Simulation summary

Sc3Pd7 (C2/m) by r²SCAN => lattice parameter a 14.62 Å, cell length b 4.040 Å, lattice constant c 5.610 Å, density ρ 9.095 g/cm^3, nearest-neighbor distance averaged over all atoms 2.730 Å, conventional unit cell angle β 104.1 degrees
Ti3SnC (C2/m, monoclinic), Ta_Ti defect (site 2 of 2), substitution level 1/18 by GAM (remark: doubtful: it includes the strain energy of another functional's geometry) => ΔE_sub 0.81 eV
Zr3TiMo2N6 (P-1), neutral N vacancy (next to 1 Mo, 2 Ti and 3 Zr), 36-atom cell by GGA-PBEsol => DOS near EF (about ±0.4 eV) 0.456 states/eV per atom
In3Sb2 (P-3m1, trigonal), (10-10) facet, 17.0 Å thick by r²SCAN => surface formation energy 0.36 J/m2
PdTeSe (P21/m), (010) surface, 11.7 Å film by HSE => E_vac − EF 5.14 eV
1T-TaTe2 (P-3m1, trigonal) by DFT-LDA => calculated energy gap 0.00 eV [experimental value: TaTe2 (C2/m): band gap = 0 eV (metallic, no gap)]
RhAuCuZn (F-43m, cubic), (110) facet, 6.4 Å thick by HSE12s (remark: doubtful: it includes the strain energy of another functional's geometry) => surface formation energy 1.42 J/m2
ZnWO4 (P2/c), As substituting for W, 1 in 4 by TASK => net magnetic moment of the simulation cell (spin only) 1 μB, maximum atom-resolved spin moment 0.188 μB
CoAu5 (P4/mmm, tetragonal), (101) facet, 11.1 Å thick by HSE (remark: doubtful: it includes the strain energy of another functional's geometry) => surface formation energy 1.16 J/m2
NbSn2S4Se2 (C2/m, monoclinic) by rev-vdW-DF2 => calculated energy gap 0.00 eV
ordered Ba0.5Sr0.25Ca0.25 (F-43m, cubic), Cd_Ca defect, substitution level 1/8 by r2SCAN+SOC => ΔE_sub -0.07 eV
Ge3Si2C (P3m1, trigonal) by GAM => DOS near EF (about ±0.2 eV) 0.077 states/eV per atom
Ag2CdSiSe2Te2 (Fmm2) by GGA-PBEsol => lowest q = 0 optical phonon frequency ν_opt (minus sign if imaginary) 22.82 cm-1
Mg3Zr (P4/mmm, tetragonal), neutral Vac_Zr defect, calculated in a cell of 48 atoms by GGA-PBEsol => DOS near EF (about ±0.4 eV) 0.652 states/eV per atom
BaPd2SnSb (P4/nmm, tetragonal), (100) facet, 7.0 Å thick by r2SCAN+SOC => E_vac − EF 3.53 eV
Pt2B, (10-11) surface slab, around 10 Å in thickness by r²SCAN => E_vac − EF 5.11 eV
Al3P2As (P3m1), neutral H interstitial, 24-atom cell, from the pure elements by r²SCAN => energy of formation 2.21 eV
ordered Cs0.5Rb0.5BrF (Cmcm, orthorhombic) by DFT-LDA => Debye temperature from elastic constants 174.5 K
Sr3CaFe4O12 (P4/mmm), Zn substituting for Fe, 1 in 8 by GGA-PBEsol => DOS near EF (about ±0.4 eV) 0.204 states/eV per atom, spin polarization ratio near the Fermi energy -26.49 %, net magnetic moment of the simulation cell (spin only) 23.43 μB, maximum atom-resolved spin moment 2.705 μB
ordered Mg0.25Cd0.75Se0.5Te0.5 (Cmm2, orthorhombic) by r²SCAN => lattice parameter a 8.934 Å, cell length b 8.939 Å, lattice constant c 6.291 Å
InGaAl6P4As4 (Imm2) by r²SCAN => calculated energy gap 1.46 eV
Mn11Si5 (Pm-3m, cubic), neutral Vac_Mn defect (next to 8 Mn), 32-atom supercell, Si-rich conditions by r²SCAN => energy of formation -0.51 eV
ordered MgBr0.5I1.5 (Pm, monoclinic), 2D sheet, layer number N = 1 by rVV10 => E_form -1.41 eV atom⁻¹
LaBiTe (Pnma) by r²SCAN => cell volume per atom 33.3 Å3/atom
D022 NbPd3 (I4/mmm), In substituting for Nb, 1 in 9 by rev-vdW-DF2 (remark: doubtful: it includes the strain energy of another functional's geometry) => ΔE_sub 0.07 eV
Ti2Ru3Ga (P4/mmm, tetragonal), (101) facet, 11.5 Å thick by HSE => E_vac − EF 3.71 eV
Ta5Pd (P4/mmm, tetragonal) by r2SCAN+SOC => DOS near EF (about ±0.4 eV) 0.944 states/eV per atom
BaGd2PdO5 (P4/mbm, tetragonal), (101) facet, 8.7 Å thick by HSE => ionization potential 4.91 eV
TiCoSi (P-62m, hexagonal), Pt_Si defect (next to 3 Co and 6 Ti), substitution level 1/9 by r2SCAN+SOC (remark: doubtful: it includes the strain energy of another functional's geometry) => ΔE_sub 1.42 eV
Y2Zn2Al (P4/mbm, tetragonal), (100) facet, 13.8 Å thick by r²SCAN => E_vac − EF 2.90 eV
La2Pd6B (R-3m), (0001) surface, 10.3 Å film by HSEsol => DOS near EF (about ±0.2 eV) 0.264 states/eV per atom
Zr2AgAuZn4 (Amm2, orthorhombic) by PET-OMAD-S (machine-learned potential) => cell volume per atom 16.5 Å3/atom